According to r²SCAN, PtSi (No. 129) has an elastic constant C$_{33}$ of 442.6 GPa, an elastic constant C$_{44}$ of 98.48 GPa, a Hill-averaged Poisson ratio of 0.306, a longitudinal sound velocity v$_l$ (polycrystalline) of 4.942 km s⁻¹, a transverse sound velocity v$_t$ of the polycrystalline aggregate of 2.613 km s⁻¹ and a Debye temperature from elastic wave velocities of 356.2 K.
At the GGA-PBEsol level, ZrSc7Sn4 (I-42m) shows an elastic constant C$_{33}$ of 172.1 GPa, an elastic constant C$_{44}$ of 32.95 GPa, a Hill-averaged Poisson ratio of 0.289, a longitudinal sound velocity v$_l$ (polycrystalline) of 4.842 km s⁻¹, a transverse sound velocity v$_t$ of the polycrystalline aggregate of 2.638 km s⁻¹ and a Debye temperature from elastic wave velocities of 308.2 K.
According to BLYP+D3, Rb$_2$Cs$_2$OBr$_2$ (No. 139) has an elastic constant C$_{33}$ of 30.52 GPa, an elastic constant C$_{44}$ of 5.17 GPa, a Hill-averaged Poisson ratio of 0.298, a longitudinal sound velocity v$_l$ (polycrystalline) of 2.880 km s⁻¹, a transverse sound velocity v$_t$ of the polycrystalline aggregate of 1.546 km s⁻¹ and a Debye temperature from elastic wave velocities of 147.8 K.
According to GGA-PBEsol, Sc$_2$ZnGeO$_6$ (No. 148) has an elastic constant C$_{33}$ of 218.6 GPa, an elastic constant C$_{44}$ of 56.87 GPa, a Hill-averaged Poisson ratio of 0.314, a longitudinal sound velocity v$_l$ (polycrystalline) of 6.932 km s⁻¹, a transverse sound velocity v$_t$ of the polycrystalline aggregate of 3.608 km s⁻¹ and a Debye temperature from elastic wave velocities of 544.1 K.
At the HSE level, Ta$_2$NiAl$_3$ (No. 166) shows an elastic constant C$_{33}$ of 387.8 GPa, an elastic constant C$_{44}$ of 131.3 GPa, a Hill-averaged Poisson ratio of 0.209, a longitudinal sound velocity v$_l$ (polycrystalline) of 6.138 km s⁻¹, a transverse sound velocity v$_t$ of the polycrystalline aggregate of 3.725 km s⁻¹ and a Debye temperature from elastic wave velocities of 501.2 K.
According to GGA-PBEsol, ZrTa$_2$Ga$_4$ (No. 139) has an elastic constant C$_{33}$ of 284.9 GPa, an elastic constant C$_{44}$ of 80.78 GPa, a Hill-averaged Poisson ratio of 0.252, a longitudinal sound velocity v$_l$ (polycrystalline) of 5.131 km s⁻¹, a transverse sound velocity v$_t$ of the polycrystalline aggregate of 2.957 km s⁻¹ and a Debye temperature from elastic wave velocities of 382.6 K.
According to GGA-PBEsol, SrNi$_2$B$_2$N (No. 139) has an elastic constant C$_{33}$ of 197.4 GPa, an elastic constant C$_{44}$ of 87.68 GPa, an intraband plasma frequency ω$_p$ (isotropic average) of 4.627 eV, a ħω_p,ab of 4.831 eV, a c-axis unscreened plasma energy of 4.189 eV and a product of resistivity and electron mean free path, averaged over directions of 9.689 10⁻¹⁶ Ω m².
According to GGA-PBEsol, AgCu$_5$ (No. 189) has an elastic constant C$_{33}$ of 263.1 GPa, an elastic constant C$_{44}$ of 45.25 GPa, an intraband plasma frequency ω$_p$ (isotropic average) of 8.303 eV, a ħω_p,ab of 8.309 eV, a c-axis unscreened plasma energy of 8.293 eV and a product of resistivity and electron mean free path, averaged over directions of 7.299 10⁻¹⁶ Ω m².
According to GGA-PBEsol, YTiHfIr2 (I-4m2) has an elastic constant C$_{33}$ of 232.0 GPa, an elastic constant C$_{44}$ of 28.40 GPa, an intraband plasma frequency ω$_p$ (isotropic average) of 3.022 eV, a ħω_p,ab of 3.053 eV, a c-axis unscreened plasma energy of 2.961 eV and a product of resistivity and electron mean free path, averaged over directions of 15.77 10⁻¹⁶ Ω m².
According to HISS, NaZnCl3 (R-3) has an elastic constant C$_{33}$ of 47.26 GPa, an elastic constant C$_{44}$ of 10.99 GPa, a Hill-averaged Poisson ratio of 0.346, a longitudinal sound velocity v$_l$ (polycrystalline) of 4.091 km s⁻¹, a transverse sound velocity v$_t$ of the polycrystalline aggregate of 1.986 km s⁻¹ and a Debye temperature from elastic wave velocities of 236.5 K.
According to GGA-PBEsol, LaRhSi (No. 129) has an elastic constant C$_{33}$ of 54.18 GPa, an elastic constant C$_{44}$ of 26.97 GPa, a Hill-averaged Poisson ratio of 0.251, a longitudinal sound velocity v$_l$ (polycrystalline) of 3.976 km s⁻¹, a transverse sound velocity v$_t$ of the polycrystalline aggregate of 2.293 km s⁻¹ and a Debye temperature from elastic wave velocities of 277.2 K.
According to GGA-PBEsol, La2ZnO2 (I4/mmm) has an elastic constant C$_{33}$ of 74.98 GPa, an elastic constant C$_{44}$ of 9.40 GPa, an intraband plasma frequency ω$_p$ (isotropic average) of 3.357 eV, a ħω_p,ab of 3.868 eV, a c-axis unscreened plasma energy of 1.968 eV and a product of resistivity and electron mean free path, averaged over directions of 18.43 10⁻¹⁶ Ω m².
At the GGA-PBEsol level, RhCoP (No. 129) shows an elastic constant C$_{33}$ of 498.5 GPa, an elastic constant C$_{44}$ of 73.37 GPa, a Hill-averaged Poisson ratio of 0.340, a longitudinal sound velocity v$_l$ (polycrystalline) of 6.475 km s⁻¹, a transverse sound velocity v$_t$ of the polycrystalline aggregate of 3.191 km s⁻¹ and a Debye temperature from elastic wave velocities of 471.2 K.
According to GGA-PBEsol, Sr$_2$PdGa$_3$ (No. 187) has an elastic constant C$_{33}$ of 47.76 GPa, an elastic constant C$_{44}$ of 24.96 GPa, a Hill-averaged Poisson ratio of 0.284, a longitudinal sound velocity v$_l$ (polycrystalline) of 3.865 km s⁻¹, a transverse sound velocity v$_t$ of the polycrystalline aggregate of 2.122 km s⁻¹ and a Debye temperature from elastic wave velocities of 242.7 K.
According to r2SCAN+rVV10, Hf$_5$S$_2$Se$_6$Te$_2$ (No. 156) has an elastic constant C$_{33}$ of 36.36 GPa, an elastic constant C$_{44}$ of 10.76 GPa and a Hill-averaged Poisson ratio of 0.216.
At the HSE06+D3(BJ) level, Ti2SiPTe2 (P-4m2) shows an elastic constant C$_{33}$ of 73.99 GPa, an elastic constant C$_{44}$ of 42.54 GPa and a Hill-averaged Poisson ratio of 0.205.
According to HSE, CaRh$_2$GaSi (No. 107) has an elastic constant C$_{33}$ of 150.1 GPa, an elastic constant C$_{44}$ of 54.23 GPa, a Hill-averaged Poisson ratio of 0.269, a longitudinal sound velocity v$_l$ (polycrystalline) of 5.362 km s⁻¹, a transverse sound velocity v$_t$ of the polycrystalline aggregate of 3.015 km s⁻¹ and a Debye temperature from elastic wave velocities of 385.5 K.
According to GGA-PBEsol, Ba$_3$CaMg$_2$ (No. 123) has an elastic constant C$_{33}$ of 20.08 GPa, an elastic constant C$_{44}$ of 16.64 GPa, an intraband plasma frequency ω$_p$ (isotropic average) of 2.630 eV, a ħω_p,ab of 2.876 eV, a product of resistivity and electron mean free path, averaged over directions of 25.36 10⁻¹⁶ Ω m² and an ab-plane ρ × λ of 21.53 10⁻¹⁶ Ω m².
At the HSE level, Au$_2$PdZn (No. 123) shows an elastic constant C$_{33}$ of 151.2 GPa, an elastic constant C$_{44}$ of 69.55 GPa, a Hill-averaged Poisson ratio of 0.415, a longitudinal sound velocity v$_l$ (polycrystalline) of 3.463 km s⁻¹, a transverse sound velocity v$_t$ of the polycrystalline aggregate of 1.318 km s⁻¹ and a Debye temperature from elastic wave velocities of 176.9 K.
According to r²SCAN, CuScGeS$_4$ (No. 82) has an elastic constant C$_{33}$ of 56.30 GPa, an elastic constant C$_{44}$ of 22.50 GPa, a Hill-averaged Poisson ratio of 0.356, a longitudinal sound velocity v$_l$ (polycrystalline) of 4.266 km s⁻¹, a transverse sound velocity v$_t$ of the polycrystalline aggregate of 2.017 km s⁻¹ and a Debye temperature from elastic wave velocities of 238.8 K.
At the GGA-PBEsol level, BaMgNa$_2$V$_2$O$_8$ (No. 147) shows an elastic constant C$_{33}$ of 132.7 GPa, an elastic constant C$_{44}$ of 35.34 GPa, a Hill-averaged Poisson ratio of 0.288, a longitudinal sound velocity v$_l$ (polycrystalline) of 5.574 km s⁻¹, a transverse sound velocity v$_t$ of the polycrystalline aggregate of 3.041 km s⁻¹ and a Debye temperature from elastic wave velocities of 427.0 K.
At the GGA-PBEsol level, Hf4PtRh (P4/mmm) shows an elastic constant C$_{33}$ of 196.1 GPa, an elastic constant C$_{44}$ of 83.13 GPa, an intraband plasma frequency ω$_p$ (isotropic average) of 4.634 eV, a ħω_p,ab of 4.762 eV, a c-axis unscreened plasma energy of 4.368 eV and a product of resistivity and electron mean free path, averaged over directions of 11.40 10⁻¹⁶ Ω m².
At the GGA-PBEsol level, Bi$_2$Se$_3$ (No. 167) shows an elastic constant C$_{33}$ of 56.87 GPa, an elastic constant C$_{44}$ of 12.65 GPa, a Hill-averaged Poisson ratio of 0.409, a longitudinal sound velocity v$_l$ (polycrystalline) of 2.947 km s⁻¹, a transverse sound velocity v$_t$ of the polycrystalline aggregate of 1.158 km s⁻¹ and a Debye temperature from elastic wave velocities of 124.7 K. When Bi2Se3 (R-3m) is measured, the Debye temperature is 182 K (calorimetric, low-temperature specific heat).
At the GGA-PBEsol level, CaTa$_2$O$_6$ (No. 123) shows an elastic constant C$_{33}$ of 469.0 GPa, an elastic constant C$_{44}$ of 53.99 GPa, a Hill-averaged Poisson ratio of 0.303, a longitudinal sound velocity v$_l$ (polycrystalline) of 7.025 km s⁻¹, a transverse sound velocity v$_t$ of the polycrystalline aggregate of 3.737 km s⁻¹ and a Debye temperature from elastic wave velocities of 523.8 K.
According to BEEF-vdW, BaBiAsO$_6$ (No. 149) has an elastic constant C$_{33}$ of 98.32 GPa, an elastic constant C$_{44}$ of 30.36 GPa, a Hill-averaged Poisson ratio of 0.304, a longitudinal sound velocity v$_l$ (polycrystalline) of 4.673 km s⁻¹, a transverse sound velocity v$_t$ of the polycrystalline aggregate of 2.482 km s⁻¹ and a Debye temperature from elastic wave velocities of 326.2 K.
At the rVV10 level, Cu$_2$CrS$_4$ (No. 111) shows an elastic constant C$_{33}$ of 36.59 GPa, an elastic constant C$_{44}$ of 6.57 GPa and a Hill-averaged Poisson ratio of 0.287.
At the GGA-PBEsol level, chalcopyrite LiGaSe$_2$ shows an elastic constant C$_{33}$ of 53.09 GPa, an elastic constant C$_{44}$ of 26.35 GPa, a maximum phonon frequency at Γ (simulation cell) of 341.4 cm-1, a Hill-averaged Poisson ratio of 0.307, a longitudinal sound velocity v$_l$ (polycrystalline) of 3.808 km s⁻¹ and a transverse sound velocity v$_t$ of the polycrystalline aggregate of 2.008 km s⁻¹.
At the GGA-PBEsol level, Li$_2$RhO$_2$F (No. 164) shows an elastic constant C$_{33}$ of 145.6 GPa, an elastic constant C$_{44}$ of 38.31 GPa, a Hill-averaged Poisson ratio of 0.305, a longitudinal sound velocity v$_l$ (polycrystalline) of 5.719 km s⁻¹, a transverse sound velocity v$_t$ of the polycrystalline aggregate of 3.031 km s⁻¹ and a Debye temperature from elastic wave velocities of 483.3 K.
According to GGA-PBEsol, ScZr3Ge2 (P-4m2) has an elastic constant C$_{33}$ of 263.9 GPa, an elastic constant C$_{44}$ of 64.66 GPa, an intraband plasma frequency ω$_p$ (isotropic average) of 3.413 eV, a ħω_p,ab of 3.782 eV, a c-axis unscreened plasma energy of 2.520 eV and a product of resistivity and electron mean free path, averaged over directions of 14.17 10⁻¹⁶ Ω m².
According to r²SCAN, Nb2Pt3 (I4/mmm) has an elastic constant C$_{33}$ of 396.1 GPa, an elastic constant C$_{44}$ of 123.2 GPa, a Hill-averaged Poisson ratio of 0.308, a longitudinal sound velocity v$_l$ (polycrystalline) of 4.916 km s⁻¹, a transverse sound velocity v$_t$ of the polycrystalline aggregate of 2.589 km s⁻¹ and a Debye temperature from elastic wave velocities of 342.1 K.
At the HISS level, CsCl$_3$ (No. 166) shows an elastic constant C$_{33}$ of 34.59 GPa, an elastic constant C$_{44}$ of 3.02 GPa, a Hill-averaged Poisson ratio of 0.292, a longitudinal sound velocity v$_l$ (polycrystalline) of 2.357 km s⁻¹, a transverse sound velocity v$_t$ of the polycrystalline aggregate of 1.278 km s⁻¹ and a Debye temperature from elastic wave velocities of 132.6 K.
At the GGA-PBEsol level, CaRuIrSi$_2$ (No. 119) shows an elastic constant C$_{33}$ of 198.9 GPa, an elastic constant C$_{44}$ of 71.96 GPa, an intraband plasma frequency ω$_p$ (isotropic average) of 3.983 eV, a ħω_p,ab of 3.735 eV, a c-axis unscreened plasma energy of 4.437 eV and a product of resistivity and electron mean free path, averaged over directions of 14.17 10⁻¹⁶ Ω m².